Simulation summary

[HSE06] spinel nickel orthogermanate: computed widest gap near the Fermi level = 3.796 eV, computed gap between filled and empty levels = 3.796 eV, largest spin moment on one atom = 1.710 μB; vs measured: ordered moment = 2.2 μB (cubic, for Ni, 4.2 K)
[PBEsol+U] Sc2CdSnO6 (scandium cadmium tin oxide) in R3, Ti atom occupying a Sc lattice site (TiSc) (site 2 of 2), 1 in 8: computed widest gap near the Fermi level = 2.613 eV, computed gap between filled and empty levels = 0.000 eV
[LDA] BaScAuTe3 (barium scandium gold telluride) in Cmcm, Se atom occupying a Te lattice site (SeTe) (3-fold site), 1 in 18: computed widest gap near the Fermi level = 0.245 eV, computed gap between filled and empty levels = 0.245 eV
[HSE06] ilmenite-type zinc tin trioxide in R-3: computed widest gap near the Fermi level = 3.296 eV, computed gap between filled and empty levels = 3.296 eV; vs measured: optical gap = 3.7 eV (at an unstated temperature, by optical absorption)
[HSE06] Sn2Ge2SeTe3 in R3m, Au atom occupying a Ge lattice site (AuGe) (next to 3 Se and 3 Te), 1 in 8: computed widest gap near the Fermi level = 0.343 eV, computed gap between filled and empty levels = 0.000 eV
[PBEsol] Fr5HF4 in I4/m, neutral F vacancy, 30-atom cell: computed widest gap near the Fermi level = 1.912 eV, computed gap between filled and empty levels = 0.199 eV
[HSE06] zirconium(IV) molybdate in C2/c: computed widest gap near the Fermi level = 4.398 eV, computed gap between filled and empty levels = 4.398 eV
[DSH] ScAgH4Cr2O10 in P-1, Mo atom occupying a Cr lattice site (MoCr), 1 in 6: computed widest gap near the Fermi level = 4.453 eV, computed gap between filled and empty levels = 4.453 eV
[r2SCAN+D3(BJ)-ATM] Ca2Zn2As3 (calcium zinc arsenide) in P-1: computed widest gap near the Fermi level = 0.507 eV, computed gap between filled and empty levels = 0.507 eV
[HSE06] monoclinic tungstic oxide in P2_1/c, Na atom occupying a W lattice site (NaW) (site 2 of 2), 1 in 8: computed widest gap near the Fermi level = 2.014 eV, computed gap between filled and empty levels = 2.014 eV, net spin moment of the cell = 3 μB, largest spin moment on one atom = 1.129 μB; vs measured: undoped WO3 (monoclinic, P21/c): band gap = 2.8 eV
[r2SCAN+D3(BJ)-ATM] ordered Mg0.5Zn0.5O in Cmmm, neutral antisite Zn on the Mg sublattice (ZnMg) (site 2 of 2), 24-atom cell: computed widest gap near the Fermi level = 2.408 eV, computed gap between filled and empty levels = 2.408 eV; vs measured: Mg0.5Zn0.5O (alloy): band gap = 4.5 eV (film)
[RS-DDH] Cs4In2S5 (cesium indium sulfide) in P-1, Rb atom occupying a Cs lattice site (RbCs) (3-fold site), 1 in 16: computed widest gap near the Fermi level = 4.152 eV, computed gap between filled and empty levels = 4.152 eV